DFT results

Formula  Symmetry  Functional  Result  measured
La2RuAgGa intermetallic  P2_1/m  r2SCAN  volume-normalized absorption cross section of a small nanosphere in water (400–700 nm) 16 μm²/μm³; volume-normalized absorption cross section of a small nanosphere in water (700–1350 nm) 5.2 μm²/μm³  -
TeSe  Cmcm  HSE06  computed band gap Eg 0.0 eV  Se0.5Te0.5 (alloy, P3121): optical gap = 0.75 eV (approximate, nominal composition, optical absorption)
Y4RhTe2S  P2/m  r2SCAN+rVV10  cell volume per atom 26 Å³ per atom  -
Co2IrPt intermetallic  R-3m  r2SCAN  Drude plasma frequency 6.51 eV; rms band velocity at the Fermi level 4.57 ×10⁵ m/s; ρλ 6.57 ×10⁻¹⁶ Ω m²; smallest intraband plasma frequency 4.51 eV; maximum Drude plasma frequency 7.31 eV; resistivity scaling figure of merit ρλ for the best axis 5.45 ×10⁻¹⁶ Ω m²  -
zirconium nickel silicide ZrNi2Si2  P4/nmm  r2SCAN  cell volume per atom 14 Å³ per atom  ZrNi2Si2 (I4/mmm): volume = 13.61 Å³/atom (diffraction)
CsReCl6  R-3  r2SCAN+rVV10  net magnetization 0.11 T; spin polarization P at the Fermi energy 100 %  -
rubidium magnesium rhodium fluoride RbMgRhF6  Imma  r2SCAN  cell volume per atom 15 Å³ per atom  -
Hf3Zr2Rh3  Immm  r2SCAN  ΔEf -0.7 eV/atom  -
La3ScZn4  P4/mmm  r2SCAN  imaginary part of the interband dielectric function at 0.5 eV 73; imaginary part of the interband dielectric function at 0.75 eV 50; imaginary part of the interband dielectric function at 1 eV 40; imaginary part of the interband dielectric function at 1.25 eV 36; imaginary part of the interband dielectric function at 1.5 eV 29; imaginary part of the interband dielectric function at 2 eV 19  -
V5SiC2  I4/mcm  r2SCAN  imaginary part of the interband dielectric function at 0.5 eV 63; imaginary part of the interband dielectric function at 0.75 eV 47; imaginary part of the interband dielectric function at 1 eV 42; imaginary part of the interband dielectric function at 1.25 eV 38; imaginary part of the interband dielectric function at 1.5 eV 32; imaginary part of the interband dielectric function at 2 eV 26  -
C8H20N6NiS2  P-1  r2SCAN+rVV10 shifted to the HSE06 gap  direct-transition absorption onset at α = 1 × 10⁴ cm⁻¹ 3.72 eV; computed optical absorption onset relative to Eg 0.10 eV; direct-transition absorption onset at α = 10 × 10⁴ cm⁻¹ 5.39 eV; linear absorption coefficient (direct transitions, 589 nm) 0.00 per μm; theoretical maximum power conversion efficiency of a 0.5 μm thick solar cell from direct absorption 0.4 %  -
sodium chromium chloride Na3CrCl6  P-31c  r2SCAN+U shifted to the HSE06 gap  real part of the refractive index at 589 nm with the electric field perpendicular to c 1.71; index of refraction for c-polarized light (589 nm) 1.72  -
TaV2Co5  I4/mmm  r2SCAN  Drude plasma frequency 2.97 eV; rms band velocity at the Fermi level 2.34 ×10⁵ m/s; ρλ 15.1 ×10⁻¹⁶ Ω m²; smallest intraband plasma frequency 2.81 eV; maximum Drude plasma frequency 3.04 eV; resistivity scaling figure of merit ρλ for the best axis 14.0 ×10⁻¹⁶ Ω m²  -
Ti5Pd6Al intermetallic  Immm  r2SCAN  average QTAIM atomic volume of Ti 10.7 Å^3; average QTAIM atomic volume of Pd 20.5 Å^3; average QTAIM atomic volume of Al 7.2 Å^3  -
C3H5N7O2  Cc  HSE06  computed band gap Eg 4.2 eV  -
calcium molybdenum boride CaMoB3  P2_1/m  r2SCAN  average Bader charge of Ca 1.23 e; average Bader charge of Mo 0.77 e; average Bader charge of B -0.67 e  -